compound & space group & system & theory & volume [Å³ per atom] & experiment \\
\hline
gamma′-gallium monoselenide & R3̄m & - & HSE06 hybrid DFT & 28 & GaSe (P63/mmc): volume 24.24 Å³/atom (diffraction) \\
cubic tantalum dihydride & Fm3̄m & spin-restricted & r2SCAN meta-GGA & 8 & - \\
cubic BaPtGe & P2₁3 & - & r2SCAN meta-GGA & 26 & volume 25.59 Å³/atom (diffraction) \\
orthorhombic ZrSn₂O₆ & Cmmm & - & r2SCAN meta-GGA & 12 & - \\
trigonal SrMn₂P₂ & P3̄m1 & - & r²SCAN+rVV10 & 21 & - \\
hexagonal Ti₃IrC₂ & P6₃/mmc & - & r2SCAN meta-GGA & 12 & - \\
Ti3MoC4 & I4/mmm & - & GGA-PBE & 10 & - \\
orthorhombic WO₂I₂·H₂O & Pmn2₁ & - & r²SCAN+rVV10 & 19 & - \\